Calculated properties

Within optB88-vdW, MoNbSe2Te2 (P-6m2) (ε_biax = +2% in the (0001) plane) is found to have a cell volume per atom of 25.7 Å^3/atom.

Ge2Ga2O5 (P-3m1) was studied in LDA, where its cell volume per atom equals 11.4 Å^3/atom.

monoclinic hafnium molybdate (C2/c) (ε_biax = +2% in the (001) plane) was studied in SevenNet-0 (machine-learned potential), where its cell volume per atom equals 13.8 Å^3/atom.

Zr4S4SeTe3 (R3m) was studied in PET-MAD-S 1.6 (machine-learned potential), where its cell volume per atom equals 27.9 Å^3/atom.

Zn4Hg4S5Se3 (Cm) was studied in PBEsol, where its cell volume per atom equals 23.4 Å^3/atom.

Within PBE+U, Fe3Ba2O5 (P2/m) is found to have a cell volume per atom of 16.2 Å^3/atom.

Within PBE, zincblende aluminium arsenide (F-43m) (+2.4% axial strain in the [001] direction) is found to have a cell volume per atom of 23.8 Å^3/atom. In experiments on unstrained AlAs (F-43m), the volume is 22.67 Å³/atom (diffraction).

Sn3GeSe4 (Pm) (ε_biax = +1% in the (001) plane) was studied in optB88-vdW, where its cell volume per atom equals 28.4 Å^3/atom.

Within PBE, CuScSi2O6 (C2/c) is found to have a cell volume per atom of 14.4 Å^3/atom.

Within MACE-MPA-0 (machine-learned potential), VZrN2 (P4/mmm) is found to have a cell volume per atom of 10.8 Å^3/atom.

cubic perovskite PbSnO3 (Pm-3m) (at 7.5 GPa) was studied in r2SCAN, where its cell volume per atom equals 13.0 Å^3/atom. In experiments on PbSnO3 (Fd-3m) at ambient pressure, the volume is 15.39 Å³/atom (diffraction).

Al3Pt (C2/m) was studied in PBE, where its cell volume per atom equals 15.6 Å^3/atom.

Zn2SSe (P3m1) was studied in PBE+D3(BJ), where its cell volume per atom equals 21.0 Å^3/atom.

open-framework elemental silicon (Si24) (Cmcm) (ε_biax = -3% in the (100) plane) was studied in spline MEAM (force field), where its cell volume per atom equals 20.2 Å^3/atom. As measured, unstrained Si (Fd-3m) has a volume of 20.02 Å³/atom (diffraction).

Within PET-OMAD-S (machine-learned potential), LuLaRu6Si4 (P6/mmm) (at 3 GPa) is found to have a cell volume per atom of 15.6 Å^3/atom.

Within LDA, B2 TiZn (Pm-3m) is found to have a cell volume per atom of 14.4 Å^3/atom.

In4Sb3N (P-43m) was studied in AM05, where its cell volume per atom equals 29.5 Å^3/atom.

Within MACE-MPA-0 (machine-learned potential), Ni3S2 (R32) (+1.5% biaxial strain in the (0001) plane) is found to have a cell volume per atom of 13.7 Å^3/atom. Experimentally, unstrained Ni3S2 (R32) has a volume of 13.50 Å³/atom (diffraction).

Within optB88-vdW, Hg6SSe2Te3 (P3m1) is found to have a cell volume per atom of 33.6 Å^3/atom.

WTaC2 (Pmm2) (ε_biax = +2% in the (001) plane) was studied in PET-OMAD-S (machine-learned potential), where its cell volume per atom equals 11.1 Å^3/atom.

Within PBE+D3(BJ), Al2Ga6TeSe7 (P3m1) is found to have a cell volume per atom of 25.2 Å^3/atom.

Within PBEsol, Au6K4S5 (P31m) is found to have a cell volume per atom of 27.5 Å^3/atom. Experimentally, Au6K4S5 (P-62c) has a volume of 26.39 Å³/atom (diffraction).

rutile stannic oxide was studied in rev-vdW-DF2, where its cell volume per atom equals 12.7 Å^3/atom. Experimentally, SnO2 (P42/mnm) has a volume of 11.92 Å³/atom (diffraction).

AlLuS3 (C2/m) was studied in PBE, where its cell volume per atom equals 21.1 Å^3/atom.